{"formula": "Te2O2SeS", "sg": "Pm", "case": "+2% biaxial strain in the (001) plane", "xc": "SevenNet-l3i5+D3(BJ) (machine-learned potential)", "remark": "doubtful: it relaxed to a cell whose proportions differ from the given one's by over 8%", "mean atomic volume [Å^3/atom]": 18.1}
{"formula": "VNi3Se4", "sg": "P-42m", "xc": "PET-OMat-S (machine-learned potential)", "mean atomic volume [Å^3/atom]": 19.5}
{"formula": "MnFe6Ge6", "sg": "P6/mmm", "case": "+1% uniaxial strain along [11-20]", "xc": "DFT (PBEsol)", "mean atomic volume [Å^3/atom]": 12.8}
{"formula": "MgAc2O4", "sg": "I4/mmm", "xc": "DFT (r2SCAN)", "mean atomic volume [Å^3/atom]": 14.7}
{"formula": "AgInS2", "sg": "R-3m", "case": "at 16 GPa", "xc": "PET-MAD-S 1.6 (machine-learned potential)", "mean atomic volume [Å^3/atom]": 17.2, "experiment": "AgInS2 (R-3m) at ambient pressure: volume = 19.76 Å³/atom (diffraction)"}
{"formula": "Cr5B3", "sg": "I4/mcm", "case": "at 3 GPa", "xc": "hybrid DFT (HSE06)", "mean atomic volume [Å^3/atom]": 8.8, "experiment": "Cr5B3 (I4/mcm) at ambient pressure: volume = 9.91 Å³/atom (diffraction)"}
{"formula": "Si3C2Sn", "sg": "P3m1", "case": "at 8 GPa", "xc": "hybrid DFT (HSE06)", "mean atomic volume [Å^3/atom]": 14.3}
{"formula": "V2Pt2Se5Te3", "sg": "P3m1", "case": "spins ferromagnetic", "xc": "rev-vdW-DF2", "mean atomic volume [Å^3/atom]": 22.6}
{"formula": "HfTi2SnS8", "sg": "P3m1", "case": "at 1 GPa", "xc": "r²SCAN+D3(BJ)", "mean atomic volume [Å^3/atom]": 20.6}
{"formula": "VCoNiSi3", "sg": "R3m", "case": "+0.75% uniaxial strain along [1-100]", "xc": "SevenNet-0 (machine-learned potential)", "mean atomic volume [Å^3/atom]": 13.4}
{"formula": "BaIrPb", "sg": "P4/nmm", "case": "at 6 GPa", "xc": "optB86b-vdW", "mean atomic volume [Å^3/atom]": 25.9}
{"formula": "P4SO7", "sg": "P-1", "xc": "rev-vdW-DF2", "mean atomic volume [Å^3/atom]": 15.1}
{"formula": "Y2FeO4", "sg": "I4/mmm", "case": "at 6 GPa", "xc": "MACE-MPA-0 (machine-learned potential)", "mean atomic volume [Å^3/atom]": 12.2}
{"formula": "Cu2HgSnTe4", "sg": "I-42m", "case": "-2.4% uniaxial strain along [001]", "xc": "PET-OMat-S (machine-learned potential)", "mean atomic volume [Å^3/atom]": 31.0}
{"formula": "TaNb5W4Co2", "sg": "I4mm", "xc": "DFT (r2SCAN)", "remark": "doubtful: a missing or small moment may come from starting with too little spin, or none", "mean atomic volume [Å^3/atom]": 16.0}
{"formula": "Ti2HfVN4", "sg": "R3m", "case": "-3% biaxial strain in the (0001) plane", "xc": "MACE-MPA-0 (machine-learned potential)", "mean atomic volume [Å^3/atom]": 9.6}
{"formula": "HfZrCu2Ga2", "sg": "P-3m1", "xc": "DFT (PBEsol)", "mean atomic volume [Å^3/atom]": 15.9}
{"formula": "LuMn2Al5", "sg": "I4/mmm", "xc": "DFT (r2SCAN)", "mean atomic volume [Å^3/atom]": 16.0}
{"formula": "B2PN", "sg": "Amm2", "xc": "r²SCAN+rVV10", "mean atomic volume [Å^3/atom]": 12.4}
{"formula": "InGa3Al2N6", "sg": "C222", "case": "-1% biaxial strain in the (001) plane", "xc": "PET-OMAD-S (machine-learned potential)", "mean atomic volume [Å^3/atom]": 11.6}
{"formula": "2H-NbS2", "sg": "P63/mmc", "case": "+1% uniaxial strain along [11-20]", "xc": "r²SCAN+D3(BJ)", "mean atomic volume [Å^3/atom]": 19.2}
{"formula": "C11H8BrN3O", "sg": "P-1", "case": "at 2 GPa", "xc": "r²SCAN+D3(BJ)", "mean atomic volume [Å^3/atom]": 9.4, "experiment": "C11H8BrN3O (P-1) at ambient pressure: volume = 10.93 Å³/atom (173 K, diffraction)"}
{"formula": "Hg5Se3Te2", "sg": "Imm2", "case": "at 2 GPa", "xc": "DFT (r2SCAN)", "mean atomic volume [Å^3/atom]": 30.6}
{"formula": "Mo5Ru3Ni2", "sg": "Cm", "xc": "r²SCAN+rVV10", "mean atomic volume [Å^3/atom]": 13.9}